Calculated properties

Calculations on RuZrPbSnO6 [R3m] (m/n superlattice, m = 2, n = 2) with MACE-MPA-0 (machine-learned potential) yield a mean atomic volume of 14.0 Å^3/atom.

Calculations on CoIrSi2 [Pmc21] with PET-OMat-S (machine-learned potential) yield a mean atomic volume of 13.0 Å^3/atom.

With DFT-PBEsol, we obtain for ordered Al0.5Ga0.5P [P-4m2] (m/n superlattice, m = 2, n = 2) a mean atomic volume of 20.3 Å^3/atom.

With MACE-MPA-0 (machine-learned potential), we obtain for AlSbO3 [Pm-3m] a mean atomic volume of 10.9 Å^3/atom.

With PBE+D3(BJ), we obtain for orthorhombic silicon(IV) sulfide [Ibam] a mean atomic volume of 23.7 Å^3/atom. In experiments on it, the volume is 24.65 Å³/atom (diffraction).

With DFT-r2SCAN, we obtain for Zn3Hg2CdSe6 [Cm] a mean atomic volume of 25.9 Å^3/atom.

Calculations on TaZrSi2 [Pmn21] with PET-MAD-S 1.6 (machine-learned potential) yield a mean atomic volume of 16.2 Å^3/atom.

With DFT-PBE, we obtain for ordered Mg0.5Cd0.5Se [P3m1] a mean atomic volume of 28.4 Å^3/atom.

With PBE+D3(BJ), we obtain for MoWS3Se [P3m1] (1 + 1 superlattice) a mean atomic volume of 17.9 Å^3/atom.

Calculations on ordered ZnSe0.5S0.5 [Pmn21] with DFT-PBEsol yield a mean atomic volume of 20.7 Å^3/atom.

Calculations on BiAgLi2 [F-43m] with PET-OMat-S (machine-learned potential) yield a mean atomic volume of 20.1 Å^3/atom. In experiments on it, the volume is 19.10 Å³/atom (diffraction).

Calculations on ordered Ta0.5Nb0.5N [Pmm2] with DFT-PBEsol yield a mean atomic volume of 10.7 Å^3/atom.

Calculations on ordered Mo0.5W0.5O3 [Fm-3m] (m/n superlattice, m = 1, n = 1) with PET-OMAD-S (machine-learned potential) yield a mean atomic volume of 13.7 Å^3/atom.

Calculations on Co2NiCu [P2/m] with DFT-PBEsol yield a mean atomic volume of 10.6 Å^3/atom.

With DFT-PBEsol, we obtain for InGaScN3 [Pc] (m/n superlattice, m = 2, n = 2) a mean atomic volume of 13.6 Å^3/atom.

With Stillinger-Weber (force field), we obtain for ordered ZnTe0.5Se0.5 [P3m1] a mean atomic volume of 25.6 Å^3/atom.